SrFe2Sb2 in P-3m1 by PET-OMat-S (machine-learned potential) (remark: without LO-TO splitting) -> highest phonon wavenumber at q = 0 (without LO–TO splitting) 247 1/cm
HfIr₂Si₂ in I4/mmm by HSE06 (remark: without LO-TO splitting) -> highest phonon wavenumber at q = 0 (without LO–TO splitting) 593 1/cm
1T-NbTe2 in P-3m1, +1.5% uniaxial strain along [11-20] by HSE06+D3(BJ) (remark: without LO-TO splitting) -> highest phonon wavenumber at q = 0 (without LO–TO splitting) 281 1/cm; vs measured: unstrained NbTe2 (monoclinic distorted 1T, C2/m): highest zone-centre phonon 254.1 cm⁻¹ (Raman spectroscopy)
WAlO₄ in Cmmm, under uniaxial strain of -1.5% in the [001] direction by PBEsol (remark: without LO-TO splitting) -> highest phonon wavenumber at q = 0 (without LO–TO splitting) 872 1/cm